According to HSE06, NaAgHgGeSSe3 (P1) (remark: doubtful: the cell and its end members may not have kept one structure) has a mixing energy relative to Ag₂HgGeSSe₃ and Na₂HgGeSSe₃ in the Cm structure of 1.737 meV/atom.
According to MS-B86bl, CsCl-type LiPd (Pm-3m) (+1% biaxial strain in the (111) plane) has a computed band gap Eg of 0.0 eV.
At the r2SCAN level, CO₂ (carbon dioxide) (Cc, #9) shows an average C-site bond length (4 nearest neighbors) of 1.390 angstrom.
According to optB88-vdW, TiMoCN (P-3m1) has a formation energy per atom of -0.8 eV/atom.
At the SCAN+rVV10 level, SiSe₂ (silicon diselenide) (P2₁/c, #14) shows a formation energy per atom of -0.5 eV/atom. Measurements on SiSe2 (Ibam) find a formation enthalpy of -180 kJ/mol (298 K, thermochemical tables).
At the r2SCAN level, Pb₄CaS₅ (Immm, #71) shows a formation energy per atom of -1.0 eV/atom.
According to PBEsol, ZnTe (P6422) (+0.75% uniaxial strain along [0001]) has a V/N of 25 Å^3/atom. In experiments on unstrained ZnTe (F-43m), the volume is 28.08 Å³/atom (diffraction).
At the PBEsol level, Pd8TeS (P-4) (-0.8% biaxial strain in the (001) plane) shows a DOS within ~0.2 eV of EF of 0.459 states/eV per atom, an E_strain of 0.905 meV/atom and an average in-plane stress (σxx + σyy)/2 (tensile > 0) of -1.115 GPa.
At the N12 level, Zr₆C₅ (C2/m, #12) (cell parameters taken from Ti₆C₅) shows a DOS within ~0.4 eV of EF of 0.248 states/eV per atom.
According to PBEsol, MoP (molybdenum phosphide) (P6̄m2, #187) (biaxially strained by -1.5% in the (112̄0) plane) has a DOS within ~0.2 eV of EF of 0.392 states/eV per atom, a mean Fermi speed of 6.199 10⁵ m/s, an E_strain of 9.622 meV/atom and an average in-plane stress (σxx + σyy)/2 (tensile > 0) of -7.367 GPa.
At the r2SCAN level, NbNaCs₂Se₄ (I4̄2m, #121) shows a lowest optical phonon frequency at Γ (imaginary shown as negative) of 32.15 cm^-1, an ε∞ (isotropic average) of 4.088, a direction-averaged n(0) of 2.022 and a birefringence (ne − no) of -0.012.
According to PBEsol, Ga₅ZnY (P4/mmm, #123) has a bulk modulus B of 70 GPa.
At the HSE06 level, BaPbSe2 (R-3m) shows a V/N of 33 Å^3/atom.
According to rSCAN, AlWNbTi (Cmm2, #35) has a DOS within ~0.4 eV of EF of 0.537 states/eV per atom.
At the PBEsol level, ordered In₀.₂₅Al₀.₇₅Sb₀.₅As₀.₅ (R3m, #160) (remark: without LO-TO splitting) shows a highest-frequency Γ mode without LO–TO splitting of 361 cm^-1.
At the PBE0-1/3+SOC level, Pt2Ge2TeS (P21) shows a computed band gap Eg of 1.7 eV.
At the PBEsol level, 2H-silver aluminate (biaxially strained by -1.5% in the (112̄0) plane) shows a computed lowest direct bandgap of 2.688 eV.
At the LDA level, TlK₂AsCl₆ (R3, #146) shows a computed band gap Eg of 2.3 eV.
At the mBEEF level, Bi₂O₂Se (bismuth oxyselenide) (I4/mmm, #139) shows a V/N of 19 Å^3/atom. Experimentally, it has a volume of 18.49 Å³/atom (diffraction).
At the PET-MAD-S 1.6+D3(BJ) (machine-learned potential) level, O3-sodium cobalt oxide (R3̄m, #166) (biaxially strained by -2% in the (0001) plane) shows an E_strain of 9.016 meV/atom and an average in-plane stress (σxx + σyy)/2 (tensile > 0) of -8.117 GPa.
At the HSEsol level, YCuIn5 (P4/mmm) shows a lowest optical phonon frequency at Γ (imaginary shown as negative) of 66.16 cm^-1.
At the rVV10 level, Sn₂Sb₂Te₅ (P3̄m1, #164) shows a Hill-averaged shear modulus GH of 22.97 GPa, a VRH-averaged elastic modulus E of 57.10 GPa, a C11 of 72.66 GPa, a C12 of 18.48 GPa and a C13 of 26.22 GPa.
According to HSE06, ordered Ga₀.₅Al₀.₅As₀.₇₅Sb₀.₂₅ (R3m, #160) has a computed lowest direct bandgap of 0.722 eV and a harmonic mean of the directional hole effective masses of 0.180 m_0.
According to DD-RSH-CAM, ordered AlP₀.₇₅As₀.₂₅ (P4̄m2, #115) (biaxially strained by -1% in the (001) plane) has a computed band gap Eg of 2.1 eV.
According to PBEsol, ordered Si₀.₅Ge₀.₅ (R3̄m, #166) (remark: without LO-TO splitting) has a highest-frequency Γ mode without LO–TO splitting of 480 cm^-1. When Si0.5Ge0.5 (diamond-type random alloy, Fd-3m) is measured, the highest zone-centre phonon is 490 cm⁻¹ (film, 300 K, Raman scattering).
At the PBEsol level, AgCuLa₂Cd₂P₄ (Cm, #8) (remark: doubtful: the gap is so narrow that the bands may be inverted) shows a harmonic mean of the directional hole effective masses of 0.273 m_0.
At the HSE06 level, MoNaCs₂F₆ (Fm3̄m, #225) shows a V/N of 18 Å^3/atom.
According to r2SCAN, AgLaOSe (P4/nmm, #129) (+2% [001] uniaxial strain, lateral dimensions fixed) (remark: without LO-TO splitting) has a highest-frequency Γ mode without LO–TO splitting of 435 cm^-1.
At the PET-MAD-S 1.6 (machine-learned potential) level, V₂TiSiC₄ (Pmm2, #25) shows a transverse sound velocity vt of the polycrystalline aggregate of 4.462 km/s and a Debye characteristic temperature from elastic data of 657.7 K.
According to DSH, Cu2Bi2O2SSe (P4mm) has a computed lowest direct bandgap of 1.630 eV. When BiCuOS0.5Se0.5 (alloy, P4/nmm) is measured, the band gap is 0.89 eV (infrared diffuse reflectance).
According to PBEsol+D3(BJ)+U, RbMg3ZnPAs2 (Pmm2) has a V/N of 22 Å^3/atom.
At the r²SCAN+rVV10 level, Pt2Mo-type Ni₂Mo (Immm, #71) shows a V/N of 12 Å^3/atom.